Simulation summary

formula; symmetry; case; theory; mean atomic volume [Å3/atom]; measured
TaPtGe; P4/nmm; -; MACE-MPA-0 (machine-learned potential); 17; -
cubic Ag2Se (silver selenide); Fm-3m; -; DFT (PBEsol); 21; Ag2Se (P212121): volume 19.86 Å³/atom (290 K, diffraction)
trigonal MoPtS2Te2; P3m1; -; DFT-LDA; 20; -
orthorhombic ordered Ge1.5Si1.5N4; Imm2; ε_biax = +3% in the (001) plane; PET-OMat-S+D3(BJ) (machine-learned potential); 9; -
Hf4AlGa; I422; -; DFT (PBEsol); 19; -
cubic Ni3Si (trinickel silicide); Pm-3m; -; GFN1-xTB (tight binding); 13; -
orthorhombic ordered Ba0.5Sr0.5RuO3; Amm2; +1.5% [100] uniaxial strain; SevenNet-0 (machine-learned potential); 13; -
monoclinic AuCu3Sn4; C2/m; ε_biax = +1.6% in the (001) plane; DFT (PBEsol); 20; -
HfTi3N4; C2/m; -3% biaxial strain in the (100) plane; PET-OMAD-S (machine-learned potential); 10; -
NiSi2; Fm-3m; -; DFT (PBEsol); 13; volume 13.17 Å³/atom (diffraction)
rhombohedral ordered Sc0.5In0.5N; R-3m; -; PET-OMat-S (machine-learned potential); 12; -
tetragonal Bi2FeMnO6; P4/mmm; P = 16 GPa; SevenNet-0 (machine-learned potential); 11; -
trigonal AlPb6SnZr10; P-31m; +2.25% [11-20] uniaxial strain; DFT (PBEsol); 22; -
PtPd2NiGe4; Pm; -2.25% biaxial strain in the (001) plane; DFT (PBE); 16; -
monoclinic ordered In2S2.5Se0.5; C2; -0.5% [100] uniaxial strain; PET-OMAD-S (machine-learned potential); 23; -
CdSSe4; Pmn21; +0.8% uniaxial strain along [100]; MACE-MPA-0+D3(BJ) (machine-learned potential); 31; -